* Sn₂SSe, nanosheet: DFT (r2SCAN) calculated bandgap 1.24 eV
* MnFePt₆ (P4/mmm): SevenNet-0 (machine-learned potential) C44 58.66 GPa
* BaBeTe₂ (R-3m): GLLB-SC conduction-band effective mass 0.39 m_0
* FePd (R-3m): SevenNet-0 (machine-learned potential) formation energy per atom -0.07 eV per atom
* NbZrC₂ (P4/mmm): DFT-PBEsol volumetric mass density 7.352 g/cc, mean nearest-neighbor separation 2.265 Å, a-axis lattice constant 3.222 Å, length of lattice vector c 4.530 Å, ⟨dNN⟩ (Nb site, 6-fold coordination) 2.274 Å
* Ga₃As₂Sb (I-4m2): DFT-PBEsol calculated bandgap 0.00 eV
* InGa₃P₄ (Cm), (100)-plane biaxial strain: +3.6%: GLLB-SC conduction-band effective mass 0.15 m_0
* Bi₃SbTe₆, nanosheet: PBE+D3(BJ) conduction-band effective mass 0.09 m_0
* CdFeBO₄ (Pnma): PBE+U largest local magnetic moment (spin contribution) 4.280 μB
* B2 ScAg: SCAN volume per atom 19.5 Å³/atom [observed: volume = 19.86 Å³/atom (diffraction)]
* SnSiO4 (Cmmm), -0.5% uniaxial strain along [100]: DFT-PBE wavenumber of the lowest-lying optical phonon at the Brillouin zone centre (negative if imaginary) 139.5 cm-1, ε∞ (isotropic average) 4.144
* MnNbO2S2 (Pm), at 8 GPa: PW91 density of states within about 0.2 eV of the Fermi energy 0.337 states/eV per atom, spin polarization near the Fermi level 44.40 %, largest local magnetic moment (spin contribution) 3.449 μB